Computed values

With r²SCAN, we obtain for SnSi4C2Ge3 (Cm) (+2% biaxial strain in the (001) plane) a longest center-to-vertex distance in the Si coordination polyhedron of 2.114 Å and a strain along the (001) plane normal of -1.111 %.
Calculations on a two-dimensional structure of InGaS2 with GGA-PBE yield an average in-plane Young's modulus of the sheet of 62.88 N/m.
With LDA, we obtain for Ni2AlAs (Pmn21) ((001) in-plane biaxial strain of -0.8%) a DOS within ~0.2 eV of E_F of 0.288 states/eV per atom, an energy relative to the unstrained structure of 1.255 meV per atom and an average in-plane stress (tensile positive) of -2.034 GPa.
Calculations on MgZnO2 (R-3m) (+4.5% uniaxial strain parallel to [0001]) with optB88-vdW yield an energy relative to the unstrained structure of 17.45 meV per atom and a uniaxial stress σ (positive in tension) of 12.75 GPa.
With GGA-PBE, we obtain for MoGeSi (P21/m) a shortest Ge–neighbor distance in the first coordination shell of 2.519 Å and a longest center-to-vertex distance in the Ge coordination polyhedron of 3.042 Å.
Calculations on 1H-CaAlSi ((0001) in-plane biaxial strain of +1.5%) with r²SCAN yield a DOS within ~0.2 eV of E_F of 0.316 states/eV per atom, a mean magnitude of the group velocity on the Fermi surface of 6.986 10⁵ m/s, an energy relative to the unstrained structure of 5.975 meV per atom and an average in-plane stress (tensile positive) of 2.955 GPa.
With GGA-PBE, we obtain for Ba3Bi2O6 (I4/mmm) an effective mass of electrons of 0.61 m_0.
Calculations on ScBiAl2O6 (R3) with MACE-MPA-0 (machine-learned potential) yield a softest optical mode frequency at q = 0 (negative if unstable) of 142.5 cm-1.
Calculations on Fe2Rh2In2Pb3 (Fmmm) with GGA-PBE yield an average volume per atom of 21 Å3/atom.
With HSE06, we obtain for BiRuLa2O6 (R3) (at 5 GPa) a calculated band gap of 0.0 eV.
Calculations on a two-dimensional structure of SiP (biaxially strained in plane by -2%) with LAK yield a conduction band minimum below the vacuum level of 3.7 eV.
Calculations on AlB3P4 (P-43m) (+0.5% uniaxial strain parallel to [111]) with B3PW91 yield a calculated min. direct gap of 2.251 eV.
With GGA-PBE, we obtain for Ge3Sb4 (P63/m) a calculated density of 4.845 g/cm³, a mean nearest-neighbour distance of 2.740 Å, a lattice parameter a of 11.24 Å, a c of 4.415 Å and an avg. NN distance at the Sb site (3 neighbors) of 2.754 Å.
With PET-OMAD-S (machine-learned potential), we obtain for Al3PAs2 (I-4m2) a stiffness matrix element C44 of 49.09 GPa, a Poisson's ratio ν_H in the Hill approximation of 0.279, an empirical Vickers hardness estimate of 5.655 GPa, a longitudinal sound velocity v_l (polycrystalline) of 6.093 km s⁻¹, a transverse sound velocity v_t of the polycrystalline aggregate of 3.375 km s⁻¹ and a Debye characteristic temperature from elastic data of 399.3 K.
With GGA-PBEsol, we obtain for Al3PAsSb (Cm) a compression modulus of 69 GPa.
Calculations on orthorhombic PtSi (+2.4% [100]/[001] shear strain) with PET-OMat-S (machine-learned potential) yield an energy relative to the unstrained structure of 2.618 meV per atom and a stress in shear of 2.280 GPa.
Calculations on a two-dimensional structure of WMo3O12 (biaxially strained in plane by -1%) with GGA-PBE yield an effective mass of electrons of 0.58 m_0.
With r²SCAN, we obtain for WMo (Cmme) ((001) in-plane biaxial strain of +1.6%) an average volume per atom of 16 Å3/atom.
With r²SCAN, we obtain for In2Au2O3S3 (C2) (remark: doubtful: it includes the strain energy of another functional's geometry) a heat of formation of -0.6 eV per atom.
Calculations on Ba3ZrSn2O9 (Cmmm) with LDA+U (remark: doubtful) yield a hole effective mass m_h* harmonically averaged over directions of 1.068 m_0.
Calculations on Ti2Ta2Co5Ni (P4/mmm) with SevenNet-0 (machine-learned potential) yield an average volume per atom of 13 Å3/atom.
Calculations on BaAl4 (I4/mmm) (under an applied pressure of 4 GPa) with SCAN yield a DOS within ~0.2 eV of E_F of 0.231 states/eV per atom.
With r²SCAN, we obtain for Ca4Cl5F3 (P-43m) an effective mass of electrons of 0.89 m_0.
With r²SCAN, we obtain for GeFe2O4 (Fd-3m) (+1.2% biaxial strain in the (110) plane) a DOS within ~0.4 eV of E_F of 0.344 states/eV per atom, a spin polarization P close to the Fermi level of -98.14 % and a maximum spin magnetic moment on a single atom of 3.642 Bohr magnetons. Experiment gives GeFe2O4 (Fd-3m) an ordered moment of 3 μB (for Fe, give or take 0.1, in a non-coplanar order with six propagation vectors, by neutron diffraction, on a single crystal).
With GGA-PBE, we obtain for ZnMn2Se4 (Fd-3m) a lattice parameter a of 10.69 Å, a calculated density of 5.347 g/cm³ and a mean nearest-neighbour distance of 2.510 Å. When it is measured, a = 10.9 Å (spinel).
With GGA-PBEsol, we obtain for LaCu2Ge2 (I4/mmm) a DOS within ~0.2 eV of E_F of 0.280 states/eV per atom, a direction-averaged Drude plasma frequency of 5.063 eV, an in-plane Drude plasma frequency of 4.925 eV, an intraband plasma frequency ω_p (E ∥ c) of 5.329 eV, a direction-averaged ρλ of 14.90 10⁻¹⁶ Ω m² and a basal-plane ρλ of 16.41 10⁻¹⁶ Ω m².
With RPBE, we obtain for B1 ZrN a DOS within ~0.2 eV of E_F of 0.347 states/eV per atom and a mean magnitude of the group velocity on the Fermi surface of 9.853 10⁵ m/s.
With PBE+U, we obtain for Eu2Fe4P3As (Amm2) a maximum spin magnetic moment on a single atom of 6.710 Bohr magnetons.
Calculations on GaBP2 (P3m1) with HSE03 yield a calculated min. direct gap of 1.539 eV.
With GGA-PBEsol, we obtain for D0a MoNi3 a heat of formation of -0.1 eV per atom.
Calculations on NaSbSe2 (R-3m) with r²SCAN yield an average volume per atom of 26 Å3/atom.
With HSE06@PBE, we obtain for GaAlO3 (Cm) ((001) in-plane biaxial strain of +0.5%) a calculated min. direct gap of 4.789 eV. Measurements on GaAlO3 (alloy, R-3c) find a band gap of 6.45 eV (film, XPS energy-loss onset).